Simulation summary

Fe₁₄CoNi (I4/mmm, tetragonal), -1% biaxial strain in the (001) plane; PBEsol; unit-cell parameter a: 5.542 angstrom; length of lattice vector c: 11.34 angstrom; mass density: 8.578 g/cm³; mean nearest-neighbour (NN) spacing: 2.413 angstrom; minimum distance from Ni to its nearest neighbors: 2.432 angstrom; longest Ni bond length in the first coordination shell: 2.432 angstrom
Sr₅Co₁₄C₁₀ (Fmmm, orthorhombic); PBE; unit-cell parameter a: 5.063 angstrom; cell parameter along the b axis: 9.110 angstrom; length of lattice vector c: 27.64 angstrom
3R-WS2 (R3m), +0.5% uniaxial strain along [1-100]; HSE06+D3; unit-cell parameter a: 3.155 angstrom; length of lattice vector c: 18.90 angstrom; mass density: 7.601 g/cm³; mean nearest-neighbour (NN) spacing: 2.391 angstrom; minimum distance from S to its nearest neighbors: 2.391 angstrom; longest S bond length in the first coordination shell: 2.395 angstrom; vs experimental value: unstrained WS2 (3R, R3m): a = 3.162, c = 18.35 Å, density = 7.73 g/cm³
ordered In₀.₅Ga₀.₅Al₅N₅As (P1, triclinic), +2% uniaxial strain along [100]; r2SCAN; unit-cell parameter a: 6.302 angstrom; cell parameter along the b axis: 6.572 angstrom; length of lattice vector c: 8.554 angstrom; mass density: 4.090 g/cm³; mean nearest-neighbour (NN) spacing: 1.942 angstrom; minimum distance from In to its nearest neighbors: 2.184 angstrom
Ga₃In₄As₄Sb₃ (R3m, rhombohedral), at 8 GPa; r2SCAN; unit-cell parameter a: 4.171 angstrom; length of lattice vector c: 71.52 angstrom; mass density: 6.165 g/cm³; mean nearest-neighbour (NN) spacing: 2.478 angstrom; minimum distance from Sb to its nearest neighbors: 2.555 angstrom; longest Sb bond length in the first coordination shell: 2.725 angstrom
Ti₉Cd₃CN₂ (P3̄m1, trigonal); r2SCAN; unit-cell parameter a: 5.921 angstrom; length of lattice vector c: 7.243 angstrom; mass density: 6.103 g/cm³; mean nearest-neighbour (NN) spacing: 2.263 angstrom
NiNb₂S₄Se₂ (C2/m, monoclinic); r2SCAN+D3(BJ); unit-cell parameter a: 12.10 angstrom; cell parameter along the b axis: 3.312 angstrom; length of lattice vector c: 9.837 angstrom; mass density: 4.988 g/cm³; mean nearest-neighbour (NN) spacing: 2.342 angstrom; β (conventional cell): 116.4 degrees
Z-phase NbCrN, +0.5% uniaxial strain along [110]; r2SCAN; unit-cell parameter a: 3.013 angstrom; length of lattice vector c: 7.350 angstrom; mass density: 7.912 g/cm³; mean nearest-neighbour (NN) spacing: 2.077 angstrom; minimum distance from Nb to its nearest neighbors: 2.145 angstrom; longest Nb bond length in the first coordination shell: 2.323 angstrom; vs experimental value: unstrained NbCrN (Z-phase, P4/nmm): a = 3.037, c = 7.391 Å
PbCd4S3Se2 (R3m); r2SCAN; unit-cell parameter a: 4.237 angstrom; length of lattice vector c: 54.90 angstrom; mass density: 5.316 g/cm³; mean nearest-neighbour (NN) spacing: 2.612 angstrom
LiBr (P6₃mc, hexagonal), at 3 GPa; PBEsol; unit-cell parameter a: 3.994 angstrom; length of lattice vector c: 6.340 angstrom; mass density: 3.293 g/cm³; mean nearest-neighbour (NN) spacing: 2.421 angstrom; vs experimental value: LiBr (NaCl structure, Fm-3m) at ambient pressure: density = 3.464 g/cm³
BAl2P2As (P3m1); r2SCAN; unit-cell parameter a: 3.694 angstrom; length of lattice vector c: 18.58 angstrom; mass density: 3.050 g/cm³; mean nearest-neighbour (NN) spacing: 2.192 angstrom
MoCl₆ (P3̄1m, trigonal), at 0.5 GPa; HSE06+D3; unit-cell parameter a: 6.089 angstrom; length of lattice vector c: 5.586 angstrom; mass density: 2.857 g/cm³; mean nearest-neighbour (NN) spacing: 2.274 angstrom; minimum distance from Cl to its nearest neighbors: 2.274 angstrom; longest Cl bond length in the first coordination shell: 2.274 angstrom
ZrTa₅B₆ (C2/m, monoclinic), -1% biaxial strain in the (001) plane; r2SCAN; unit-cell parameter a: 10.77 angstrom; cell parameter along the b axis: 3.242 angstrom; length of lattice vector c: 9.276 angstrom; mass density: 11.97 g/cm³; mean nearest-neighbour (NN) spacing: 2.284 angstrom; minimum distance from Ta to its nearest neighbors: 2.268 angstrom
La₅ZnPb₃ (P6₃/mcm, hexagonal), -1.6% biaxial strain in the (0001) plane; r2SCAN; unit-cell parameter a: 9.666 angstrom; length of lattice vector c: 7.107 angstrom; mass density: 7.979 g/cm³; mean nearest-neighbour (NN) spacing: 3.250 angstrom; minimum distance from Pb to its nearest neighbors: 3.272 angstrom; longest Pb bond length in the first coordination shell: 3.731 angstrom
Ba₂MnTaO₆ (I4/mmm, tetragonal); PBE+U; unit-cell parameter a: 5.882 angstrom; length of lattice vector c: 7.934 angstrom
MgHg3Te4 (P-43m); PBEsol; unit-cell parameter a: 6.492 angstrom; mass density: 6.896 g/cm³; mean nearest-neighbour (NN) spacing: 2.801 angstrom
IrSbP (P21/c), -0.8% biaxial strain in the (001) plane; HSE06; unit-cell parameter a: 6.152 angstrom; cell parameter along the b axis: 6.113 angstrom; length of lattice vector c: 6.244 angstrom; mass density: 10.55 g/cm³; mean nearest-neighbour (NN) spacing: 2.399 angstrom; minimum distance from Ir to its nearest neighbors: 2.338 angstrom
CaPdNiGa₂ (I4̄m2, tetragonal), at 2.5 GPa; r2SCAN; unit-cell parameter a: 4.018 angstrom; length of lattice vector c: 10.64 angstrom; mass density: 6.666 g/cm³; mean nearest-neighbour (NN) spacing: 2.570 angstrom; average Ni-site bond length (4 nearest neighbors): 2.433 angstrom
Ta2Co (I4/mcm), -1% biaxial strain in the (110) plane; r2SCAN; unit-cell parameter a: 6.088 angstrom; length of lattice vector c: 4.918 angstrom; mass density: 15.34 g/cm³; mean nearest-neighbour (NN) spacing: 2.549 angstrom; minimum distance from Co to its nearest neighbors: 2.459 angstrom; longest Co bond length in the first coordination shell: 2.609 angstrom; vs experimental value: unstrained Ta2Co (I4/mcm): a = 6.116, c = 4.969 Å (diffraction)
In3AlP4 (R-3m), -3% uniaxial strain along [0001]; r2SCAN; unit-cell parameter a: 3.848 angstrom; length of lattice vector c: 36.27 angstrom; mass density: 5.306 g/cm³; mean nearest-neighbour (NN) spacing: 2.655 angstrom; minimum distance from P to its nearest neighbors: 2.565 angstrom; longest P bond length in the first coordination shell: 2.766 angstrom
YPtAlGe (Cmcm, orthorhombic), -3% biaxial strain in the (001) plane; r2SCAN; unit-cell parameter a: 3.921 angstrom; cell parameter along the b axis: 17.63 angstrom; length of lattice vector c: 4.360 angstrom; mass density: 8.452 g/cm³; mean nearest-neighbour (NN) spacing: 2.590 angstrom; minimum distance from Ge to its nearest neighbors: 2.410 angstrom
Ta₅Mo (P3̄m1, trigonal); r2SCAN; unit-cell parameter a: 4.639 angstrom; length of lattice vector c: 5.680 angstrom; mass density: 15.70 g/cm³; mean nearest-neighbour (NN) spacing: 2.820 angstrom
Sc₃Ge₄ (Cmcm, orthorhombic); r2SCAN; unit-cell parameter a: 3.839 angstrom; cell parameter along the b axis: 10.14 angstrom; length of lattice vector c: 13.66 angstrom; mass density: 5.312 g/cm³; mean nearest-neighbour (NN) spacing: 2.679 angstrom
C₈H₂Cl₄O₄ (C2/m, monoclinic), at 3 GPa; HSE06+D3; unit-cell parameter a: 7.934 angstrom; cell parameter along the b axis: 10.92 angstrom; length of lattice vector c: 5.209 angstrom; mass density: 2.238 g/cm³; mean nearest-neighbour (NN) spacing: 1.334 angstrom; minimum distance from Cl to its nearest neighbors: 1.692 angstrom